| crystal | symmetry | case | functional | result | measured |
|---|---|---|---|---|---|
| (010)-oriented Pb2MgSSe2 surface | Imm2 | film thickness 5.9 Å | HISS | calculated direct band gap 2.452 eV | - |
| (010)-oriented Cd3LiCsO4 surface | Cm | film thickness 5.6 Å | DFT (PBEsol) | calculated direct band gap 0.979 eV | - |
| YAgSe2 | P-3m1 | - | HISS | calculated direct band gap 2.870 eV; directionally averaged hole effective mass (harmonic mean) 0.342 m_e | - |
| (010)-oriented WSrBa2O6 surface | C2/m | film thickness 9.0 Å | WC | calculated direct band gap 2.596 eV | - |
| Mo3S2Se4 | Cm | 2D form, 2L | HISS | calculated direct band gap 1.603 eV; directionally averaged hole effective mass (harmonic mean) 1.054 m_e | - |
| GeSi3 | Pmmn | (001) surface, 16.4 Å film, hydrogen-capped | HSE12 | calculated direct band gap 1.755 eV | - |
| HgAg2SiS3Se | Cm | - | WC | calculated direct band gap 0.667 eV | - |
| (001)-oriented CsBr3 surface | Pnma | film thickness 14.3 Å | HISS | calculated direct band gap 4.071 eV | - |
| (100)-oriented PtGeS surface | Pca2_1 | film thickness 5.9 Å | hybrid DFT (HSE06) | calculated direct band gap 2.119 eV | - |
| CaMgSbI | R-3m | sheet, 1 layer | r²SCAN+D3(BJ)-ATM+SOC | calculated direct band gap 2.439 eV | - |
| SiBiTe3 | R-3 | - | HSE06+D3 | calculated direct band gap 1.343 eV | band gap = 0.25 eV (infrared absorption edge) |
| NaBTiO4 | I-4 | (100) surface, 4.9 Å film | r²SCAN+D3(BJ)-ATM | calculated direct band gap 4.363 eV | - |
| Pb3SnSe4 | I4/mmm | - | hybrid DFT (HSE06) | calculated direct band gap 0.173 eV | - |
| (100)-oriented ordered Mg0.4Zn0.6S surface | I-4m2 | film thickness 3.9 Å | DFT (r2SCAN) | calculated direct band gap 3.537 eV | - |
| (110)-oriented AlAgO2 surface | I-42d | film thickness 8.7 Å | hybrid DFT (HSE06) | calculated direct band gap 2.657 eV | - |
| InBP2 | R3m | - | hybrid DFT (HSE06) | calculated direct band gap 0.518 eV | - |